We ran PBEsol on diamond cubic silicon and found that its calculated band gap is 0.5 eV. Experiment gives it a band gap of 1.12 eV (cubic, 298 K).

We ran PBEsol on tetragonal Ge1 Sn1 (I-4m2, tetragonal) (-1% uniaxial strain along [110]) and found that its calculated band gap is 0.0 eV.

We ran rev-vdW-DF2 on tetragonal Mg4 Se1 Te3 (P4mm, tetragonal) and found that its calculated band gap is 1.8 eV.

When tetragonal Ge1 Hf2 O6 Pb1 (P4/mmm, tetragonal) is calculated with PBEsol, the calculated band gap is 1.8 eV.

When YNbO4 (P-4m2) is calculated with PBE, the calculated band gap is 1.7 eV. When YNbO4 (monoclinic fergusonite, C2/c) is measured, the band gap is 4.55 eV (powder, UV-vis diffuse reflectance).

When NaCl-type lutetium bismuthide is calculated with PBEsol+D3(BJ), the calculated band gap is 0.0 eV. In the lab, LuBi (Fm-3m) shows a band gap of 0 eV (metallic, no gap).

We ran r2SCAN on monoclinic Al1 Ga1 O6 Sc2 (Cm, monoclinic) (-1% uniaxial strain along [010]) and found that its calculated band gap is 3.4 eV.

We ran PBEsol on ThCr2Si2-type BaRh2As2 (I4/mmm) (-1% uniaxial strain along [100]) and found that its calculated band gap is 0.0 eV.

When rhombohedral lanthanum aluminum oxide (R-3c, rhombohedral) (+0.8% uniaxial strain along [1-100]) is calculated with HSE06@PBE, the calculated band gap is 5.4 eV. As measured, unstrained LaAlO3 (R-3c) has a band gap of 5.6 eV (single crystal, optical measurement).

When rhombohedral Cd4 Se4 Sn1 Te1 (R3m, rhombohedral) is calculated with PBE, the calculated band gap is 0.0 eV.

We ran HSE06@PBE on orthorhombic Bi1 O6 Sn2 Ta1 (Pmm2, orthorhombic) and found that its calculated band gap is 2.6 eV.

When a two-dimensional structure of Ga1 In1 S1 Se1 is calculated with HSE06@PBE, the calculated band gap is 2.2 eV.

When trigonal Pt1 Sn4 Te10 (P-3m1, trigonal) (at 4 GPa) is calculated with r2SCAN, the calculated band gap is 0.0 eV.

When cubic cesium lead trichloride (Pm-3m, cubic) (+1.6% biaxial strain in the (111) plane) is calculated with PBEsol, the calculated band gap is 1.8 eV.

When Pb3S2Se (P31m) is calculated with HSE06@PBE, the calculated band gap is 1.7 eV.

When CaMgAsI (Pmm2) is calculated with LDA, the calculated band gap is 1.1 eV.

When orthorhombic Li2SiO3 (lithium metasilicate) (Cmc2_1, orthorhombic) (-3.6% biaxial strain in the (001) plane, other dimensions held) is calculated with PBE0@PBE, the calculated band gap is 8.4 eV.

We ran PBEsol0 on cubic Br1 Cs2 I1 (Fm-3m, cubic) (-0.8% biaxial strain in the (001) plane) and found that its calculated band gap is 5.9 eV.

When monoclinic SiC (silicon carbide) (Cm, monoclinic) is calculated with PBE+D3, the calculated band gap is 0.0 eV. In experiments on SiC (α, P63mc), the band gap is 3.03 eV (0 K, indirect).

When orthorhombic Ge1 Si5 (Imm2, orthorhombic) (+3.6% shear strain between [100] and [001]) is calculated with GW (G₀W₀@PBEsol), the calculated band gap is 0.8 eV.

When orthorhombic Al2 Cu1 Ru1 (Cmme, orthorhombic) is calculated with r2SCAN, the calculated band gap is 0.0 eV.

We ran HSE06@PBE on trigonal C2 Si1 Sn1 (P3m1, trigonal) (P3m1 order with 38% unlike pairs) and found that its calculated band gap is 2.2 eV.

We ran PBE+D3(BJ) on monoclinic S1 Se7 W4 (Cm, monoclinic) and found that its calculated band gap is 0.8 eV.

We ran B3LYP on tetragonal HfO2 (hafnium dioxide) (P4_2/nmc, tetragonal) and found that its calculated band gap is 6.6 eV. In the lab, HfO2 (phase not stated) shows a band gap of 5.8 eV (approximate).

We ran PBE+D3 on tetragonal BiAsO4 (bismuth(III) arsenate) (I-4, tetragonal) (at 0.5 GPa) and found that its calculated band gap is 3.4 eV.

We ran PBE on WN (P63mc) (-1.2% biaxial strain in the (10-10) plane) and found that its calculated band gap is 0.0 eV.

We ran HSEsol on rutile (titania) and found that its calculated band gap is 3.4 eV. In experiments on TiO2 (P42/mnm), the band gap is 3.05 eV (rutile, approximate).

When tetragonal Ge6 N11 Y3 (P4bm, tetragonal) is calculated with HSE06@PBE, the calculated band gap is 4.1 eV.

We ran LDA on B20 MnSi (P213) (-0.5% biaxial strain in the (001) plane) and found that its calculated band gap is 0.0 eV. When unstrained MnSi (P213) is measured, the band gap is 0 eV (a metal, no gap).

When monoclinic Br4 Cl2 La1 Sc1 (Pm, monoclinic) (+1.5% uniaxial strain along [001], other dimensions held) is calculated with PW91, the calculated band gap is 2.4 eV.

When Ga3AlB2N6 (Cm) (at 5 GPa) is calculated with HSE06@PBE, the calculated band gap is 4.2 eV.

When AuHgPb8 (C222) is calculated with PBE, the calculated band gap is 0.0 eV.